DFT results

ZnBeS2 [I-42d] | hybrid DFT (HSE06) | calculated E_g^dir: 4.12 eV
LuOI (lutetium oxyiodide) [P4/nmm] | rev-vdW-DF2 | calculated E_g^dir: 3.39 eV
Zn2(BO3)(OH) [P21] | hybrid DFT (HSE06) | calculated E_g^dir: 5.22 eV; vs experimental value: band gap = 5.33 eV (powder, 295 K, diffuse reflectance)
Ag2 O7 U2 [Imma] | hybrid DFT (HSE06) | calculated E_g^dir: 3.02 eV
Ga1 In1 O6 Te1 [P42nm] | HSE06+D3 | calculated E_g^dir: 2.96 eV | D_calc: 6.79 g/cm3 | E_compound − E_competing phases: 37 meV/atom
Ba2 Br1 Cu1 O2 [R-3m] | hybrid DFT (HSE06) | calculated E_g^dir: 3.82 eV
Ge2 O3 Rb2 [I213] | hybrid DFT (HSE06) | calculated E_g^dir: 2.57 eV
As1 O2 Y2 [Cmce] | hybrid DFT (HSE06) | calculated E_g^dir: 1.65 eV
F6 Pb1 Th1 [P21/m] | hybrid DFT (HSE06) | calculated E_g^dir: 6.86 eV
Bi1 F7 Pb2 [Imm2] | DFT (r2SCAN) | calculated E_g^dir: 5.06 eV
As1 O5 Sb1 [Pnma] | hybrid DFT (HSE06) | calculated E_g^dir: 3.41 eV
Ce1 Cs1 F1 O2 [P4/mmm] | hybrid DFT (HSE06) | calculated E_g^dir: 3.59 eV
Sr3Sc2Ge3O12 [Ia-3d] | hybrid DFT (HSE06) | calculated E_g^dir: 5.24 eV
Cl8 Pt1 Zn2 [P-3] | hybrid DFT (HSE06) | calculated E_g^dir: 1.63 eV
Cu2 Pb1 S4 Si1 [Pmn21] | hybrid DFT (HSE06) | calculated E_g^dir: 2.59 eV
gamma-lithium orthovanadate | DFT (r2SCAN) | calculated E_g^dir: 4.35 eV; vs experimental value: Li3VO4 (Pmn21): optical gap = 3.87 eV (single crystal, UV-visible transmission edge)
Mg1 Mo3 Na4 O12 [Ia-3] | DFT (r2SCAN) | calculated E_g^dir: 4.65 eV
GeO2 (germanium dioxide) [Pnma] | hybrid DFT (HSE06) | calculated E_g^dir: 4.56 eV; vs experimental value: GeO2 (rutile, P42/mnm): band gap = 4.68 eV (10 K, optical absorption)
I1 In1 Mg1 O6 [P42nm] | hybrid DFT (HSE06) | calculated E_g^dir: 2.96 eV
Cs1 F7 Pb1 Zr1 [Cmcm] | DFT (r2SCAN) | calculated E_g^dir: 5.61 eV
F2 La1 O1 Tl1 [R-3m] | hybrid DFT (HSE06) | calculated E_g^dir: 3.45 eV
Ca3 Se7 Sn4 [R3] | hybrid DFT (HSE06) | calculated E_g^dir: 1.50 eV
Cd1 O4 Y2 [Fd-3m] | DFT (r2SCAN) | calculated E_g^dir: 3.09 eV
Ag1 Cs2 F6 Rh1 [Fm-3m] | DFT (r2SCAN) | calculated E_g^dir: 1.98 eV